* Sc3In2N5 (C2/m), -0.75% uniaxial strain along [001]: DFT (PBE) energy relative to the unstrained cell 0.773 meV/atom, uniaxial stress, positive in tension -2.505 GPa
* Fe₄Co₃Pd (No. 123): revPBE calculated band gap 0.00 eV
* ZrW₅N₆ (No. 12), on the lattice of ZrNb5N6: optB88-vdW density of states within about 0.4 eV of the Fermi level 0.559 states/eV per atom
* Y3In5N8 (Cmm2), on the lattice of Y3Sc5N8: DFT-LDA electron effective mass 0.21 electron masses
* VNbC₂ (No. 187): r2SCAN meta-GGA volume 10.1 Å³ per atom
* FeCoPtNi (Pmm2), +0.8% uniaxial strain along [010]: DFT (PBE) density of states within about 0.2 eV of the Fermi level 0.992 states/eV per atom, mean Fermi velocity 2.830 10⁵ m/s, spin polarisation near the Fermi level -61.27 %, largest spin moment on one atom 2.756 μB
* Sc₇InN₈ (No. 10), -3.6% uniaxial strain along [001]: DFT (PBE) (remark: doubtful: the gap is so narrow that the bands may be inverted) electron effective mass 0.25 electron masses
* La₃Fe₅TiO₁₄ (No. 150): PBE+U formation energy -2.67 eV per atom
* PdNi (P-3m1), -3% biaxial strain in the (0001) plane: r2SCAN meta-GGA density of states within about 0.2 eV of the Fermi level 1.507 states/eV per atom, mean Fermi velocity 2.679 10⁵ m/s, spin polarisation near the Fermi level -73.17 %, largest spin moment on one atom 0.888 μB
* NaCl-type HfC, -2% uniaxial strain along [001]: DFT (PBE) calculated band gap 0.00 eV
* SbFeAl₂O₆ (No. 146): PBE+U magnetic moment 0.00 μB per atom
* CdZn₃SeTe₃ (No. 156), at 1.5 GPa: DFT (PBEsol) (remark: without LO-TO splitting) highest zone-center phonon 206 cm⁻¹
* MnCo3 (P-6m2): DFT (PBE) (remark: doubtful) magnetic moment 0.65 μB per atom; vs lab value: Co0.75Mn0.25 (alloy, Fm-3m): saturation moment per atom = 0.5 μB (magnetisation)
* Y2CoNi5 (R3m): DFT (PBE) magnetic moment 0.21 μB per atom
* ThCN (No. 12), -1% biaxial strain in the (100) plane: DFT (PBEsol) energy relative to the unstrained cell 1.026 meV/atom, mean in-plane stress, positive in tension -1.022 GPa
* W₂IrNi (No. 25): DFT (PBE) density of states within about 0.2 eV of the Fermi level 0.681 states/eV per atom, mean Fermi velocity 4.212 10⁵ m/s
* Nb₂TiTaO₈ (No. 8): PET-OMat-S (machine-learned potential) volume 13.6 Å³ per atom
* Fe₂SeTe (No. 99), -1.2% biaxial strain in the (001) plane: DFT-LDA density of states within about 0.2 eV of the Fermi level 0.870 states/eV per atom, mean Fermi velocity 2.471 10⁵ m/s, spin polarisation near the Fermi level -18.77 %, largest spin moment on one atom 1.643 μB, energy relative to the unstrained cell 2.646 meV/atom, mean in-plane stress, positive in tension -2.263 GPa
* InGaAl₂N₄ (No. 8), +1.2% uniaxial strain along [010]: DFT (PBEsol) lattice constant a 11.85 Å, lattice constant b 3.264 Å, lattice constant c 5.583 Å, density 5.126 g/cm³, mean distance to the nearest neighbour 1.931 Å, shortest distance from Ga to its first shell of neighbours 1.924 Å
* In2O3 (Pnma): DFT (PBE) volume 12.5 Å³ per atom; vs lab value: In2O3 (R-3c): volume = 12.61 Å³/atom (diffraction)
* Li₂CoCl₄ (No. 65), +1% uniaxial strain along [010]: DFT (PBE) (remark: doubtful: the cells may differ in a second way, such as a distortion that only some of them made, so their differences needn't come from the stated change) calculated band gap 0.00 eV
* Sb (No. 123): PET-MAD-S 1.6 (machine-learned potential) volume 29.3 Å³ per atom; vs lab value: Sb (R-3m): volume = 29.99 Å³/atom (78 K, diffraction)
* KSc₂AgTe₄ (No. 10): DFT (PBE) calculated smallest direct gap 0.428 eV
* V₂CN (No. 123), -2.4% biaxial strain in the (110) plane: PBE+D2 volume 8.4 Å³ per atom